Simulation summary

Within HSE06@PBE, Sb substituting for S in S (P3121) (1 in 27) (remark: doubtful) is found to have a calculated maximum bandgap in the neighbourhood of the Fermi energy of 1.645 eV. In experiments on undoped S (Fddd), the band gap is 2.65 eV (direct). A neutral Hf-on-Ge antisite (site 2 of 2) in HfZrGe2O8 (I-4) (24-atom cell) was studied in HSE06@PBE, where its calculated maximum bandgap in the neighbourhood of the Fermi energy equals 5.940 eV and its calculated occupied-unoccupied gap equals 5.940 eV. Within DFT (PBEsol), Bi_Cd (next to 4 Se) in ordered CdSe0.8Te0.2 (Cm) (1 in 15) is found to have a calculated maximum bandgap in the neighbourhood of the Fermi energy of 0.660 eV and a calculated occupied-unoccupied gap of 0.000 eV. Measurements on CdSe0.8Te0.2 (alloy, P63mc) find a band gap of 1.56 eV (film, optical absorption). TlAlPAs (P3m1) was studied in HSE06 hybrid DFT, where its calculated maximum bandgap in the neighbourhood of the Fermi energy equals 0.290 eV and its calculated occupied-unoccupied gap equals 0.290 eV.